Calculated properties

Mo₂Nb₂Ta (Cmcm) / r2SCAN / bulk modulus: 217 GPa
ZnNiGaO4 (C2/c) / r²SCAN+U / bulk modulus: 191 GPa
langasite Ba₃Fe₃O₁₄Si₂Ta / r²SCAN+U / bulk modulus: 93 GPa
Sr2Ag(PO4)2 (C2/m) / r2SCAN / bulk modulus: 69 GPa
Ru₂Si₂U (I4/mmm) / r2SCAN / bulk modulus: 168 GPa; vs experiment: bulk modulus = 190 GPa (powder, 6 K)
CrAu5 (Cmmm) / r2SCAN / bulk modulus: 144 GPa
ScHf3Zr2N6 (C2/m) / r2SCAN / bulk modulus: 261 GPa
CoGa₄Ir₃Y₂ (P4̄m2) / r2SCAN / bulk modulus: 142 GPa